Calculated properties

Compound & Symmetry & Case & Method & Remark & Result & observed \\
\hline
vacancy-ordered double perovskite cesium chlorostannate & Fm-3m, no. 225 & (1 1 0) face, outermost layer 2 Cl, subsurface Cs₂SnCl₂ & r²SCAN+rVV10 & - & out-of-plane displacement of outer chlorine atoms (positive away from the slab centre) -0.04 Å & - \\
wurtzite gallium mononitride & P6₃mc, no. 186 & substitutional lithium impurity at the gallium site next to a substitutional beryllium impurity at the gallium site (Li_Ga–Be_Ga) & HSE06 & the host may rearrange around Be_Ga–Li_Ga(+1) & total magnetisation (charge state +1) 2 μ_B & - \\
monoclinic zirconium(IV) oxide & P2₁/c, no. 14 & substitutional nitrogen impurity at the oxygen site next to a substitutional nitrogen impurity at the oxygen site (N_O–N_O) & HSE06 & N_O–N_O(+6) may not be converged; shallow levels aren't counted & highest stable charge state 6 e & - \\
diamond-cubic germanium & - & gallium hopping between interstitial positions, q=+1 & RPA+ on HSE06's orbitals & The program warned of gap_may_close & 3D migration barrier 1.15 eV & - \\
monoclinic strontium orthogermanate & P2₁/c, no. 14 & (0 1 0) face, outermost layer a half layer of Sr, subsurface O, from the bulk band edges & HSE06 & - & E_vac − E_CBM 0.0 eV & - \\
tetragonal AgIrTi₄ & P4/mmm, no. 123 & (1 0 0) face, outermost layer a half layer of Ti₂Ag, subsurface Ti₂Ir & r2SCAN & - & γ_surf 2.3 J/m^2 & - \\
orthorhombic BeCdSe₂ & Pna2₁, no. 33 & beryllium interstitial (Beᵢ) & r²SCAN with HSE06 band edges & further charges may be stable & (1+/2+) CTL above the VBM 1.80 eV; (1+/2+) CTL below the CBM 1.01 eV; (1-/1+) CTL above the VBM 2.55 eV; (1-/1+) CTL below the CBM 0.27 eV & - \\
zinc-blende gallium monophosphide & F-43m, no. 216 & vacant gallium site (Va_Ga) & r2SCAN & v_Ga can rearrange into a lower defect & (1-/0) CTL above the VBM 0.36 eV; (2-/1-) CTL above the VBM 0.61 eV; (3-/2-) CTL above the VBM 0.89 eV & - \\
orthorhombic Al₅N₃O₃ & Pmm2, no. 25 & (0 1 0) face, outermost layer AlN, subsurface O, from the bulk band edges & HSE06 & - & VBM depth below vacuum 6.4 eV & - \\
tetragonal AlInSb₂ & I-42d, no. 122 & aluminum interstitial (Alᵢ) & HSE06 & further charges may be stable & (0/1+) CTL above the VBM 1.33 eV; (0/1+) CTL below the CBM 0.00 eV & - \\
orthorhombic yttrium(III) fluoride & Pnma, no. 62 & chromium hopping between interstitial positions, q=0, unpaired electrons: 4 & r2SCAN & - & migration energy along [0 1 0] 0.32 eV; 3D migration energy Em (upper bound) 0.89 eV & - \\
orthorhombic Cu₂MnS₄Si & Pmn2₁, no. 31 & (1 1 0) face, outermost layer MnS, subsurface CuS & r2SCAN & - & mean in-plane tensile surface stress -0.3 N/m & - \\
LaAg2Si2 & I4/mmm & (101) surface, ending in half a plane of La over Ag & r2SCAN & - & out-of-plane displacement of outer lanthanum atoms (positive away from the slab centre) -0.30 Å & - \\
alpha-O₄TeV & - & - & r²SCAN+U & - & cell volume per atom 13 Å³ per atom & volume 13.41 Å³/atom (diffraction) \\
MgZn3Ga2 & Immm & (011) surface, ending in Zn over Mg & r2SCAN & - & mean in-plane tensile surface stress 0.8 N/m & - \\
tetragonal lanthanum copper oxyselenide & P4/nmm, no. 129 & substitutional nitrogen impurity at the selenium site (N_Se) & HSE06 & further charges may be stable & (1-/0) CTL above the VBM 0.80 eV; (1-/0) CTL below the CBM 1.91 eV & - \\
alpha-aluminum(III) oxide & R-3c, no. 167 & substitutional hafnium impurity at the aluminum site next to a substitutional hafnium impurity at the aluminum site (Hf_Al–Hf_Al) & PBE0 & - & (1+/2+) CTL above the VBM 5.79 eV; (0/1+) CTL above the VBM 6.47 eV; (1-/0) CTL above the VBM 7.41 eV; (2-/1-) CTL above the VBM 8.13 eV & - \\
CaTi2O5 & Pbam & (010) surface, ending in half a plane of Ti2O2 over O & r2SCAN & - & ESS − EV (filled surface states) 0.73 eV; mean in-plane tensile surface stress 1.1 N/m & - \\
Ba4Pt & P2/m & (001) surface, ending in Ba over Ba and Pt & r²SCAN+rVV10 & - & γ_surf 0.3 J/m^2 & - \\
CuAu-ordered GaInP₂ & P-4m2, no. 115 & antisite phosphorus on the indium sublattice (P_In) & DD-RSH-CAM & - & full width at half maximum of the emission band at 300 K for hole capture at charge +1 0.32 eV & - \\
HfZrO4 & Pc & Al on Zr's site, an ordered alloy & HSE06 & the host may rearrange around Al_Zr(+1); shallow levels aren't counted & highest stable charge state 1 e & - \\
tetragonal AgCu₂PS₄ & I-42m, no. 121 & antisite silver on the copper sublattice (Ag_Cu), in the growth that favours it most & r²SCAN with HSE06 band edges & - & formation energy at the VBM for charge state 0 0.17 eV; formation energy at the VBM for charge state -1 3.04 eV; formation energy at the VBM for charge state -2 5.34 eV & - \\
monoclinic tungstia & P2₁/c, no. 14 & interstitial magnesium atom (Mgᵢ) & r²SCAN with HSE06 band edges & further charges may be stable & (1+/2+) CTL above the VBM 3.02 eV; (1+/2+) CTL below the CBM 0.06 eV; (0/1+) CTL below the CBM 0.02 eV & - \\
ZnC4O4·2H2O & C2/c & neutral C vacancy, site 8f at 0.04 0.37 0.34, C-rich & r2SCAN & - & net magnetic moment change Δμ 0.0 μ_B & - \\